DFT results

Task: estimate the DFT (r2SCAN) result for a thin (010)-oriented layer of Mg2NiGa3 (about 8 Å thick (on the ordered crystal's own axes)) (remark: doubtful).
Answer: DOS near EF (about ±0.2 eV) 0.374 states/eV per atom

Task: estimate the DFT (LDA) result for a Ga-on-Si substitution in ZrNi2Si2 in I4/mmm (10% Ga).
Answer: DOS near EF (about ±0.4 eV) 0.634 states/eV per atom

Task: estimate the DFT (r2SCAN) result for Y substituting for Ba in LiBa4Sb3O12 in Im-3m (1 in 8).
Answer: substitution energy 0.3 eV

Q: What does DFT (PBEsol) give for the (110) surface of Ru4FeAl5 in P4/mmm (6.3 Å film)?
A: The electron work function is 4.8 eV.

Task: estimate the MS2 result for a sheet of TaSnSSe3.
Answer: DOS near EF (about ±0.4 eV) 0.329 states/eV per atom

Task: estimate the hybrid DFT (HSE06) result for the neutral F interstitial in In2AlN2As in Imm2 (30-atom cell, from the pure elements) (remark: doubtful: it includes the strain energy of another functional's geometry).
Answer: defect formation enthalpy ΔHf -2.2 eV

Task: estimate the DFT (LDA) result for a neutral Se monovacancy (site 3 of 3) in Mo4S5Se3 in P3m1 (36-atom cell, from the pure elements) (remark: doubtful: it includes the strain energy of another functional's geometry).
Answer: defect formation enthalpy ΔHf 2.9 eV

Q: What does DFT (PBEsol) give for Hf5CuZn4 in P4/mmm (remark: without LO-TO splitting)?
A: The maximum zone-center phonon frequency (no LO-TO splitting) is 174 cm⁻¹.

Q: What does DFT (LDA) give for Ti2MnTe6 in P-3m1?
A: The DOS near EF (about ±0.4 eV) is 0.609 states/eV per atom, the near-EF spin polarization is 7.85 % and the max. atomic spin moment ms is 3.569 μB.

Q: What does vdW-DF2 give for TaRh2 (001) in Cmcm (9.7 Å film)?
A: The DOS near EF (about ±0.2 eV) is 0.679 states/eV per atom.

Q: What does optB88-vdW give for a Bi-on-Zr substitution (site 2 of 2) in Zr4GaN2S in P-6m2 (1 in 16) (remark: doubtful: it includes the strain energy of another functional's geometry)?
A: The substitution energy is 3.8 eV.

Task: estimate the HSE12s result for ZrV2Ga4 (101) in I4/mmm (12.0 Å film).
Answer: calculated band-gap energy 0.0 eV

Task: estimate the DFT (r2SCAN) result for Sc2MgS4 thiospinel.
Answer: calculated band-gap energy 2.0 eV
Measurements on it find a band gap of 3.0 eV (powder, 300 K, optical).

Q: What does DFT (r2SCAN) give for the (100) surface of ScRu2Ga2 in P4/mbm (7.0 Å film)?
A: The surface energy per unit area is 2.1 J/m^2.

Task: estimate the r²SCAN+D3(BJ) result for a neutral F monovacancy in CdRhF6 in R-3 (32-atom cell, from the pure elements).
Answer: defect formation enthalpy ΔHf 3.3 eV

Q: What does DFT (LDA) give for Ni4CuSe8 in F-43m (remark: doubtful: it includes the strain energy of another functional's geometry)?
A: The E_form is -0.2 eV/atom.

Task: estimate the DFT (r2SCAN) result for an Al-on-Sn substitution (7-fold site) in Ru3Sn7 in Im-3m (1 in 28) (remark: doubtful).
Answer: substitution energy 0.0 eV

Q: What does DFT (PBEsol) give for a neutral Al monovacancy (next to 2 As and 2 Sb) in In2Al2AsSb3 in P1 (32-atom cell)?
A: The calculated widest gap in the density of states around EF is 0.432 eV and the calculated E_gap (HOMO-LUMO) is 0.000 eV.

Q: What does HISS give for a (10-11)-oriented surface of karelianite (V2O3) (4.0 Å film) (remark: doubtful)?
A: The calculated band-gap energy is 2.2 eV.
Measurements on bulk V2O3 (C2/c) find a band gap of 0.6 eV (at an unstated temperature).

Task: estimate the DFT (PBEsol) result for a neutral P monovacancy (site 1 of 2) in In3N2P in P3m1 (36-atom cell).
Answer: DOS near EF (about ±0.4 eV) 0.120 states/eV per atom

Task: estimate the r²SCAN+D3(BJ) result for a free-standing 2D crystal of BiIn2Sb3Te9 in Cm (2 layers).
Answer: conduction band minimum below the vacuum level 4.8 eV

Q: What does hybrid DFT (HSE06) give for a neutral C monovacancy (site 2 of 4) in HfTi5C3 in C2/m (36-atom cell, from the pure elements) (remark: doubtful: it includes the strain energy of another functional's geometry)?
A: The defect formation enthalpy ΔHf is 2.7 eV.

Task: estimate the DFT (r2SCAN) result for an In-on-Ga substitution in TiRhPdGa in I-4m2 (1 in 8).
Answer: DOS near EF (about ±0.4 eV) 0.520 states/eV per atom

Task: estimate the vdW-DF-C09 result for Co5Cu2 in C2/m (remark: doubtful: it includes the strain energy of another functional's geometry).
Answer: E_form 0.1 eV/atom